Computed values

With PET-OMat-S (machine-learned potential), we obtain for Cu4Mg4SrBa (Cmmm, orthorhombic) a volume of 23 Å³/atom.
Calculations on NbLa2NaO6 (R3, rhombohedral) with optB88-vdW yield a volume of 14 Å³/atom.
With PBEsol, we obtain for NbAlBa2O6 (Fm-3m, cubic) a volume of 12 Å³/atom.
With r2SCAN, we obtain for Al6Ir2CoTi3 (Cmmm, orthorhombic) a volume of 14 Å³/atom.
Calculations on AlFe4Ge3 (Im-3m, cubic) with MACE-MPA-0 (machine-learned potential) yield a volume of 12 Å³/atom.
With HSE06, we obtain for Mg2Y2LuIn (P-3m1) (-0.75% biaxial strain in the (0001) plane) a volume of 26 Å³/atom.
Calculations on GaCa2IO6 (R3, rhombohedral) with SevenNet-0 (machine-learned potential) yield a volume of 15 Å³/atom.
With rigid-ion Morse (force field), we obtain for LiFeTi2O6 (R3) (remark: not the ground state) a volume of 10 Å³/atom.
With SevenNet-l3i5 (machine-learned potential), we obtain for Cu4PtRuMg2 (I4/mmm, tetragonal) a volume of 14 Å³/atom.
Calculations on BaCu2HfSe4 (I222) with PET-OMAD-S (machine-learned potential) yield a volume of 25 Å³/atom.
Experiment gives SrSiO3 (C2/c) at ambient pressure a volume of 14.92 Å³/atom (293 K, diffraction). With PBEsol, we obtain for SrSiO3 (Pm-3m, cubic) (pressure: 15 GPa) a volume of 9 Å³/atom.
Calculations on Au3In2Sb5 (R3m, rhombohedral) with MACE-MPA-0 (machine-learned potential) yield a volume of 32 Å³/atom.
Calculations on Cd3Zn2SSe4 (Imm2, orthorhombic) with r2SCAN yield a volume of 26 Å³/atom.
With optPBE-vdW, we obtain for Mo5Ti (Cmmm, orthorhombic) a volume of 16 Å³/atom.
In experiments on YC2 (I4/mmm), the volume is 13.95 Å³/atom (diffraction). With HISS+SOC, we obtain for YC2 (Fmmm, orthorhombic) a volume of 14 Å³/atom.
Calculations on CdMg2Te3 (Cmc21, orthorhombic) with HSE06 yield a volume of 34 Å³/atom.
With LDA, we obtain for Cu3Rh (Cmmm, orthorhombic) a volume of 12 Å³/atom.
With HSE06, we obtain for AlPt6Sc (P4/mmm, tetragonal) a volume of 15 Å³/atom.
Calculations on Zn2HgMgTe4 (I-42m, tetragonal) with PET-OMat-S+D3(BJ) (machine-learned potential) yield a volume of 31 Å³/atom.
Calculations on Ag3SiF7 (Cm, monoclinic) (+1.5% (100) biaxial strain) with PBEsol yield a volume of 14 Å³/atom.
With PET-OMAD-S (machine-learned potential), we obtain for InAlPAs (R3m) a volume of 24 Å³/atom.
With r2SCAN+D3(BJ), we obtain for Ga6In2Se7S (P3m1, trigonal) (+0.5% (0001) biaxial strain) a volume of 26 Å³/atom.
Calculations on Ga5N4As (Imm2, orthorhombic) with PBEsol yield a volume of 13 Å³/atom.
With WC, we obtain for ordered Rb2S0.5Se0.5 (P4/mmm, tetragonal) (-0.5% (001) biaxial strain) a volume of 40 Å³/atom.